Computed values

GaSe [P-6m2, no. 187] by PBE+D3(BJ) => a 3.774 Å, lattice parameter c 15.84 Å, theoretical density 5.056 g/cc, mean NN distance 2.460 Å, mean interlayer d-spacing 7.919 Å; vs experiment: a = 3.743 Å (ε); GaSe (phase not stated): density 5.03 g/cm³ (298 K)
Zr2GeSiO8 [I-4, no. 82], Bi substitutional on Zr (Bi_Zr) (site 1 of 2), 1 in 4 by PBE => a 4.882 Å, lattice parameter c 10.86 Å, mean dopant-site bond length (CN = 8) 2.356 Å, change in cell volume per atom 3.471 %
Si5CGe4 [R3m] by PBEsol => a 3.765 Å, lattice parameter c 46.38 Å, theoretical density 3.876 g/cc, mean NN distance 2.243 Å, smallest interatomic separation 1.897 Å
rock-salt AgCl by PBEsol => a 5.447 Å, theoretical density 5.889 g/cc, mean NN distance 2.724 Å, smallest interatomic separation 2.724 Å; vs experiment: a = 5.549 Å (chlorargyrite, rock salt, 299 K, X-ray diffraction), density 5.56 g/cm³ (cerargyrite, given as specific gravity)
HfSn2GeO8 [Immm] by r2SCAN => a 6.265 Å, unit-cell parameter b 6.628 Å, lattice parameter c 6.670 Å
orthorhombic PtSi [Pnma], Sb substituting for Si, 25% Sb by PBE => a 6.058 Å, unit-cell parameter b 3.694 Å, lattice parameter c 6.078 Å, mean dopant-site bond length (CN = 8) 2.857 Å, change in cell volume per atom 10.62 %
Bi2BrI5 [Cm, no. 8] by PBE+D3(BJ) => a 7.503 Å, unit-cell parameter b 12.84 Å, lattice parameter c 6.871 Å, theoretical density 5.682 g/cc, mean NN distance 3.022 Å, ∠(a, c) of the conventional cell 90.54 degrees
TaPtS3Se [P3m1, no. 156] by PBE+D3(BJ) => a 6.957 Å, lattice parameter c 10.97 Å
Ti3CN2 [P-3m1] by PBEsol => a 2.995 Å, lattice parameter c 7.339 Å
B2 NiAl, Co substitutional on Ni (Co_Ni), 1 in 16 by PBE => a 2.890 Å, mean dopant-site bond length (CN = 8) 2.496 Å, change in cell volume per atom -0.223 %
Al4TeSe2S [P3m1, no. 156], under +0.75% of biaxial strain in the (0001) plane (on the ordered crystal's own axes) by PBE+D3(BJ) => a 3.799 Å, lattice parameter c 16.24 Å
In2Ga2SSe3 [P3m1, no. 156], Si substitutional on Ga (Si_Ga) (next to 1 In and 3 Se), under +1% of biaxial strain in the (0001) plane (on the ordered crystal's own axes), 1 in 8 by PBE+D3(BJ) => a 3.889 Å, lattice parameter c 16.01 Å, mean dopant-site bond length (CN = 4) 2.447 Å, change in cell volume per atom -0.317 %
Li2CaGeSO3 [Cm, no. 8] by PBEsol => a 6.908 Å, unit-cell parameter b 7.114 Å, lattice parameter c 5.212 Å
ZrTiO4 [C2/m] by r2SCAN => a 12.74 Å, unit-cell parameter b 3.871 Å, lattice parameter c 6.794 Å
cubic perovskite RbZnF3 [Pm-3m, no. 221] by PBE => a 4.191 Å, theoretical density 4.687 g/cc, mean NN distance 2.269 Å, mean bond length at the Rb site for 12-fold coordination 2.964 Å; vs experiment: a = 4.122 Å
GeSi5N8 [Pm, no. 6], O substitutional on N (O_N) (site 3 of 8), 1 in 16 by PBEsol => a 7.806 Å, unit-cell parameter b 2.932 Å, lattice parameter c 7.753 Å, mean dopant-site bond length (CN = 3) 1.867 Å, change in cell volume per atom 1.958 %
Pt2Ni3 [C2/m], Zn substituting for Ni (site 1 of 2), 1 in 18 by PBE => a 8.271 Å, unit-cell parameter b 3.747 Å, lattice parameter c 5.862 Å, mean dopant-site bond length (CN = 12) 2.659 Å, change in cell volume per atom 0.591 %
Ge2Si3 [Cm, no. 8] by PBEsol => a 12.97 Å, unit-cell parameter b 3.912 Å, lattice parameter c 9.583 Å
Ti3Co3Ge2Si [P-6, no. 174] by PBEsol => a 6.033 Å, lattice parameter c 3.726 Å
PtAuSn2 [P-3m1], Al substituting for Sn, 1 in 18 by PBE => a 4.265 Å, lattice parameter c 5.580 Å, mean dopant-site bond length (CN = 6) 2.688 Å, change in cell volume per atom -1.117 %
Ag6InSn [P4/mmm, no. 123] by PBEsol (remark: doubtful: the k-mesh, or the interpolation on it, may be too coarse) => a 4.147 Å, lattice parameter c 8.361 Å
In3Al5P8 [Cm, no. 8], Hg substitutional on Al (Hg_Al) (site 4 of 5), 1 in 10 by PBEsol => a 26.27 Å, unit-cell parameter b 3.988 Å, lattice parameter c 6.858 Å, mean dopant-site bond length (CN = 4) 2.515 Å, change in cell volume per atom 1.018 %
Nb2CuAl [Pmmm], Zn substituting for Cu, under +1% of biaxial strain in the (001) plane ({100} on the underlying tetragonal axes), 25% Zn by PBEsol => a 2.851 Å, unit-cell parameter b 4.031 Å, lattice parameter c 5.477 Å, mean dopant-site bond length (CN = 12) 2.819 Å, change in cell volume per atom 0.969 %
zinc-blende GeC by PBE => a 4.616 Å